rhombohedral LiTi$_{2}$C (R3m) was studied in PBEsol, where its K$_{0}$ equals 70 GPa. tetragonal Bi$_{2}$O$_{2}$Se (I4/mmm) (+1.5% axial strain in the [001] direction) was studied in DD-RSH-CAM, where its calculated lowest direct band-gap energy E$_{dir}$ equals 2.157 eV. Within LDA, KMgP (P4/nmm) is found to have a cell volume per atom of 23.6 Å^3/atom. L12 TiRh$_{3}$ was studied in HSE06, where its ΔE$_{f}$ equals -0.79 eV/atom. monoclinic Mg$_{2}$LaTaO$_{6}$ (P2$_{1}$/c) was studied in r2SCAN, where its density equals 6.241 g cm⁻³, its average distance from each atom to its closest neighbor equals 2.025 Å, its lattice parameter along the a axis equals 5.454 Å, its lattice parameter b equals 5.646 Å, its lattice constant c equals 9.699 Å and its β angle of the conventional unit cell equals 124.2 deg. orthorhombic GeSiO$_{4}$ (C222$_{1}$) was studied in HSE03, where its calculated lowest direct band-gap energy E$_{dir}$ equals 6.172 eV. Within PET-OMat-S+D3(BJ) (machine-learned potential), orthorhombic Sc$_{2}$SSe$_{2}$ (Immm) (+3% biaxial strain parallel to (001)) is found to have an E$_{strain}$ of 19.17 meV atom⁻¹ and a direction-averaged in-plane stress σ$_{ip}$ (positive for tension) of 4.347 GPa. rhombohedral HgGa$_{4}$P$_{4}$Te (R3m) (-3.6% biaxial strain parallel to (0001)) was studied in HSE06, where its cell volume per atom equals 21.5 Å^3/atom. Within PBEsol, tetragonal IrO$_{2}$ (P4$_{2}$/mnm) (-1% axial strain in the [110] direction) is found to have an intrinsic resistivity at 300 K of 7.8 μΩ·cm. In the lab, unstrained IrO2 (P42/mnm) shows a resistivity of 50 μΩ cm (300 K). Within MS-B86bl, orthorhombic Mg$_{2}$ZnS$_{2}$Te (Cmc2$_{1}$) is found to have a cell volume per atom of 25.2 Å^3/atom. ZnO was studied in PBEsol, where its cell volume per atom equals 11.9 Å^3/atom. When it is measured, the volume is 11.90 Å³/atom (293 K, diffraction). Within BEEF-vdW, hexagonal CaAuSb (P6$_{3}$mc) (remark: without LO-TO splitting) is found to have a highest Γ-point phonon frequency of 195 cm^-1. tetragonal Hf$_{2}$IrAg (P4/mmm) was studied in HISS+SOC, where its cell volume per atom equals 18.3 Å^3/atom. triclinic Cu$_{2}$TeI$_{5}$Br (P1) was studied in rVV10, where its cell volume per atom equals 34.5 Å^3/atom. TiAuIn (F-43m) was studied in PBEsol+DMFT, where its largest lasting magnetic moment of any d shell in the paramagnetic regime equals 0.056 Bohr magnetons and its instantaneous d-shell moment (maximum over sites) equals 1.662 Bohr magnetons. Within HISS, orthorhombic TaNb$_{3}$Au$_{2}$ (Amm2) (constrained to the TaMo$_{3}$Au$_{2}$ lattice) is found to have a calculated E$_{gap}$ of 0.00 eV.